KFeP2O7 (P21/c): theory against experiment

Volume
- measured: 13.10 Å³/atom (diffraction)
- calculated, r2SCAN+U: 13.29 Å³/atom